DFT results

With SevenNet-0 (machine-learned potential), we obtain for TiNi4Cu (F-43m) an average volume per atom of 12 Å³ per atom.
Calculations on rutile GeO2 (P42/mnm) (+1.6% uniaxial strain along [001]) with PBEsol+D3(BJ) yield an average volume per atom of 9 Å³ per atom. In the lab, unstrained GeO2 (P42/mnm) shows a volume of 9.20 Å³/atom (diffraction).
Calculations on Y4AgAl3 (Pmmm) with PET-OMAD-S (machine-learned potential) yield an average volume per atom of 23 Å³ per atom.
With BEEF-vdW, we obtain for HfTe (P4/nmm) an average volume per atom of 26 Å³ per atom.